Calculations on orthorhombic ZnSiS3 in C222_1 with r2SCAN+rVV10 yield a volume of 21 Å³ per atom.
Calculations on orthorhombic ordered Ge0.1Si0.9C in Pmm2 with r²SCAN yield a volume of 10 Å³ per atom.
Calculations on rhombohedral Sc3Te2Se in R-3m with r²SCAN yield a volume of 24 Å³ per atom.
With HSE, we obtain for orthorhombic ZnInVO4F2 in Pna2_1 a volume of 13 Å³ per atom.
With r²SCAN, we obtain for hexagonal vanadium zinc carbide V3ZnC2 in P6_3/mmc a volume of 11 Å³ per atom.
With r²SCAN, we obtain for hexagonal tantalum carbide TaC in P6_3/mmc a volume of 11 Å³ per atom. Experimentally, TaC (Fm-3m) has a volume of 11.04 Å³/atom (diffraction).
With r²SCAN, we obtain for BaPbHf2(BO3)4 in P-1 a volume of 13 Å³ per atom.
Calculations on triclinic AsTeSe2 in P1 with vdW-DF-cx yield a volume of 28 Å³ per atom.
Calculations on tetragonal zirconium nickel aluminum silicide ZrNi2Al4Si in I4/mmm with r2SCAN+rVV10 yield a volume of 14 Å³ per atom.
With r²SCAN, we obtain for Ti2InN in R-3m a volume of 14 Å³ per atom.
Calculations on triclinic FeS2O6 in P-1 with r2SCAN+U yield a volume of 14 Å³ per atom.
With r2SCAN+rVV10, we obtain for monoclinic hafnium telluride HfTe3 in P2_1/m a volume of 29 Å³ per atom.
With r²SCAN, we obtain for pyrite-type RuTe2 a volume of 22 Å³ per atom. In the lab, RuTe2 (Pa-3) shows a volume of 21.75 Å³/atom (diffraction).
Calculations on CuTaMoO6 in P21 with r²SCAN yield a volume of 12 Å³ per atom.
With r²SCAN, we obtain for tetragonal vanadium tungsten silicide VW2Si6 in I4/mmm a volume of 13 Å³ per atom.
With r²SCAN, we obtain for In2Al2Bi3As in Cmm2 a volume of 33 Å³ per atom.
Calculations on orthorhombic Si2ON2 in Imm2 with r²SCAN yield a volume of 12 Å³ per atom. Measurements on Si2ON2 (Cmc21) find a volume of 11.82 Å³/atom (diffraction).
With r²SCAN, we obtain for hexagonal lanthanum titanium oxide La2Ti4O11 in P6_3 a volume of 11 Å³ per atom.
With HSE, we obtain for hexagonal cesium magnesium fluoride CsMgF3 in P6_3/mmc a volume of 18 Å³ per atom.
With r2SCAN+rVV10, we obtain for triclinic Ag2CuPO4 in P1 a volume of 12 Å³ per atom.
With r²SCAN, we obtain for orthorhombic zirconium cadmium oxide Zr3CdO in Cmcm a volume of 18 Å³ per atom.
With HSE06+D3, we obtain for wurtzite MgTe a volume of 32 Å³ per atom. As measured, it has a volume of 32.42 Å³/atom (diffraction).
Calculations on tetragonal Cr2SiO5 in I4_1/amd with r²SCAN yield a volume of 11 Å³ per atom.
With r²SCAN, we obtain for tetragonal Ag2MgGeS4 in I-42m a volume of 22 Å³ per atom.